DFT results

r²SCAN predicts that Y2MgAg3 (P-3m1) has a calculated density of 6.57 g/cc, an E_compound − E_competing phases of 14 meV per atom, a cohesive energy of 3.39 eV/atom and a DOS at E_F of 0.61 per eV per atom.
r²SCAN gives ScTe5 (P21/c) a volume per atom of 38.6 Å³/atom.
optB86b-vdW gives beta-GaS (P63/mmc) a net magnetic moment μ of 0.00 μB/atom.
In experiments on Ag4HgGe2S7 (Cc), the density is 5.321 g/cm³ (monoclinic, X-ray density). r²SCAN gives Ag₄HgGe₂S₇ (Cc) a calculated density of 5.24 g/cc, an E_compound − E_competing phases of 3 meV per atom and a cohesive energy of 3.17 eV/atom.
r²SCAN predicts that GeSiO4 (I-4) has a heat of formation of -2.36 eV/atom.
r²SCAN+rVV10 gives Cs₂SmF₅ (Pnma) an incompressibility of 25 GPa.
r²SCAN predicts that Zr₂GeTe (P6₃/mmc) has a shear elastic modulus of 57 GPa and a modulus of elasticity of 145 GPa.
r²SCAN+rVV10 gives a ScB₃O₆(111̄) slab (C2) a specific surface energy of 0.90 J/m².
r²SCAN+rVV10 predicts that an ordered GeTe₀.₅S₀.₅(100) slab (P2₁/m) (remark: perhaps lowered by a distortion) has a specific surface energy of 0.33 J/m².
GGA-PBEsol predicts that ZnAl₅O₈ (F4̄3m) (wavelength: 633, thickness: 10) has a redness (a*) of 3, a CIELAB yellow-blue coordinate b* of -18, a C* of 18, a solar absorptance α_s (flat surface) of 65 %, a visible light transmittance of a film 10 nm thick of 96 % and a hyperbolic window width ΔE of 0.00 eV.
Experiment gives BaRuO3 (Pm-3m) a saturation moment per atom of 0.16 μB (3C cubic perovskite). r²SCAN gives 3C-barium ruthenate a net magnetic moment μ of 0.44 μB/atom.
HSE06 gives LiVCl₄ (P2/c) a calculated lowest direct bandgap of 2.65 eV.
Boltzmann equation in r²SCAN+U gives iron orthogermanate (Fd3̄m) (temperature: 300, grain: 50) (remark: without scattering by spins) a directionally averaged κ_L at 300 K (BTE, r2SCAN+U) of 13.84 W m⁻¹ K⁻¹, a lowest directional κ_L at 300 K (r2SCAN+U, phonon BTE) of 13.05 W m⁻¹ K⁻¹, a ratio of κ_ph along the most conductive direction to that along the least conductive (300 K, Boltzmann equation, r²SCAN+U) of 1.09 and a mean phonon thermal conductivity κ_ph at 300 K and 50 nm grain size calculated using r2SCAN with a Hubbard U correction of 7.2 W m⁻¹ K⁻¹.
LDA gives InAsS (Pnma) a volume per atom of 22.8 Å³/atom.
r²SCAN predicts that the (110) surface of NaSH (P21/m) has a specific surface energy of 0.17 J/m².
r²SCAN predicts that PuIr₃B₂ (P6/mmm) has a volume per atom of 13.5 Å³/atom.
r²SCAN gives BaMg₄Pd (Pmma) a calculated density of 3.57 g/cc, an E_compound − E_competing phases of 4 meV per atom, a cohesive energy of 2.47 eV/atom and a DOS at E_F of 0.55 per eV per atom.
r²SCAN+rVV10 predicts that Ag₂HgSiTe₄ (I4̄) has a calculated density of 6.39 g/cc and a cohesive energy of 2.84 eV/atom.
r²SCAN gives an Ag₂HgGeTe₄(110) slab (I4̄) a specific surface energy of 0.30 J/m².
r²SCAN+rVV10 gives Pb₂BiTe₂Se₂ (C2/m) a volume per atom of 31.8 Å³/atom.
r²SCAN gives Hf4CoGa (P4/nbm) a heat of formation of -0.27 eV/atom.
r²SCAN+rVV10 gives β-hafnium molybdate a shear elastic modulus of 51 GPa and a modulus of elasticity of 132 GPa.
r²SCAN+rVV10 predicts that a Li₂PdIn(111) slab (F4̄3m) has a specific surface energy of 0.91 J/m².
r²SCAN gives Sc3Rh4Al (P4/mmm) a calculated E_gap of 0.00 eV.
r²SCAN predicts that Ba₂PaO₄ (Pbam) (remark: the magnetic order is undecided) has a maximum local magnetic moment of 0.23 μ_B and a saturation magnetic polarisation J_s of 0.09 T.
Experiment gives Co3V2O8 (Cmce) a density of 4.69 g/cm³ (orthorhombic stable form, X-ray density, X-ray diffraction). r²SCAN+U gives cobalt orthovanadate (Cmce) a calculated density of 4.69 g/cc and an E_compound − E_competing phases of -27 meV per atom.
anisotropic Eliashberg theory in r²SCAN predicts that ZrNbSi (I4/mmm) (spin-orbit: if heavy) has an anisotropic Eliashberg Tc with the r2SCAN functional (incl. SOC correction, if any) of 0.2 K.
r²SCAN predicts that CaPdAlSi₂ (I4̄m2) has a calculated E_gap of 0.00 eV.
r²SCAN predicts that BaMnTeO₆ (P312) has an incompressibility of 104 GPa.
HSE06 predicts that Ba₂BiInS₅ (Cmc2₁) has a net magnetic moment μ of 0.00 μB/atom.
GGA-PBEsol gives YGa₂ (P6/mmm) a net magnetic moment μ of 0.00 μB/atom.
r²SCAN predicts that Ba₃AlP₃ (Cmce) has a calculated E_gap of 0.98 eV.